DFT results

r2SCAN predicts that pyrite-type RuTe2 has an average volume per atom of 22.3 A^3/atom. Measurements on it find a volume of 21.75 Å³/atom (diffraction).
SCAN gives Cr6SnGe (P-3m1) (2 + 2 superlattice) a N(E) within ~0.4 eV of E_F of 0.963 states/eV per atom.
N12 gives Ta3Nb3Te2 (R32) (1 + 1 superlattice) a heat of formation of -0.17 eV/atom.
r2SCAN+D3(BJ) predicts that GeSe2 (P4_2/nmc, tetragonal) has a mass per unit volume of 4.990 g/cm³, a mean nearest-neighbour (NN) spacing of 2.381 Å, a unit cell dimension a of 3.675 Å, a unit cell dimension c of 11.36 Å and an average distance from Se to its 2 nearest neighbors of 2.381 Å. Measurements on GeSe2 (amorphous) find a density of 4.16 g/cm³ (293 K).
HSE06 gives VNbZr2C2N2 (P2/m, monoclinic) ((2+2) SL) a N(E) within ~0.4 eV of E_F of 0.268 states/eV per atom.
PBEsol gives MnVNbZr (P4/mmm, tetragonal) ((1+1) SL) a heat of formation of 0.03 eV/atom.
r2SCAN gives Nb6GeSb (Pm-3, cubic) ((1+1) SL) a mass per unit volume of 8.787 g/cm³, a mean nearest-neighbour (NN) spacing of 2.658 Å, a unit cell dimension a of 5.218 Å, an average distance from Ge to its 12 nearest neighbors of 2.909 Å and an average distance from Sb to its 12 nearest neighbors of 2.926 Å.
SevenNet-0 (machine-learned potential) gives NiCoZr2Ge2 (P2_1/c, monoclinic) ((2+2) SL) an average volume per atom of 15.8 A^3/atom.